First-principles data

* IrKSe2 in R3m: DFT (PBEsol) elastic stiffness coefficient c13 35.49 GPa, elastic stiffness coefficient c33 75.73 GPa, elastic stiffness coefficient c44 25.23 GPa, Poisson's ratio (Voigt–Reuss–Hill average) 0.279, speed of sound (longitudinal, polycrystalline) 3.836 km/s, transverse elastic wave velocity in the polycrystal 2.123 km/s
* AuAl in Pnma: r²SCAN-L N(E) within ~0.2 eV of EF 0.239 states/eV per atom
* TiAl3-type Pt3V: WC net magnetization 0.1 μ_B/atom [observed: saturation moment per atom = 0.025 μB (4.2 K, high-field magnetization to 150 kOe)]
* ordered Ge0.875Si0.125 in Cm, +6.75% shear strain between [100] and [010]: MACE-MPA-0 (machine-learned potential) strain energy Es 11.11 meV atom⁻¹, shear component of the stress tensor 2.242 GPa
* Ga4VTa3 in Cm: r2SCAN meta-GGA avg. distance from Ta to its 11 NNs 2.877 angstrom, avg. distance from V to its 11 NNs 2.817 angstrom
* NiCo3Ta2 in R-3m: SevenNet-l3i5 (machine-learned potential) (remark: doubtful: the cell and its end members may not have kept one structure) excess enthalpy over a mechanical mixture of Fd-3m TaCo2 and Fd-3m TaNi2 -13.11 meV atom⁻¹
* Ba2CaAl2As4 in C2/m: DFT (PBEsol) bulk modulus 45 GPa
* ordered K0.5Rb0.5IO3 in Pm: DFT (PBEsol) ⟨ε∞⟩ 4.021, n∞ (orientational average) 2.005
* MgCd2ZnTe4 in P-42m: PET-OMAD-S (machine-learned potential) wavenumber of the lowest-lying optical phonon at the Brillouin zone centre (negative if imaginary) 35.47 1/cm, orientation-averaged phonon thermal conductivity at 300 K 4.907 W/m-K, lattice contribution to the thermal conductivity normal to the c axis at 300 K 4.980 W/m-K, phonon thermal conductivity along the c-axis at 300 K 4.760 W/m-K, average lattice thermal conductivity of the isotopically pure crystal at 300 K 4.997 W/m-K
* Ti2SiN in R-3m: HSE06 hybrid DFT (remark: without LO-TO splitting) top zone-centre optical mode 628 1/cm
* Pd3Ti2 in C2/m: r2SCAN meta-GGA (remark: without LO-TO splitting) top zone-centre optical mode 261 1/cm
* GaAlB2N4 in Amm2, +1.6% biaxial strain in the (001) plane: PET-OMAD-S (machine-learned potential) cell volume per atom 8 Å³/atom
* CaNaCO3F in P-6m2: r²SCANh calculated minimum direct energy gap 5.382 eV
* RbGeSbBr6 in P312: optB88-vdW (remark: doubtful: it relaxed to a cell whose proportions differ from the given one's by over 8%) wavenumber of the lowest-lying optical phonon at the Brillouin zone centre (negative if imaginary) -26.18 1/cm
* SnCs2F3Br in I4mm: HSE06 hybrid DFT electron band mass 0.50 m_0
* GaIn2TeSe2 in P3m1: DFT-LDA (remark: doubtful: it includes the strain energy of another functional's geometry) E_form -0.4 eV atom⁻¹